Computed values

Compound  Symmetry  Method  Formation energy from the elements [eV/atom]  lab value
aluminum iodide  No. 14  revPBE+D3  -0.58  formation enthalpy = -313.8 kJ/mol (298.15 K, evaluated thermochemical table)
Ti3AlC2  P63/mmc  LDA  -0.85  -
La5Si3  No. 140  r²SCAN+D3  -0.69  -
yttrium tritelluride  No. 63  revTPSS  -1.02  -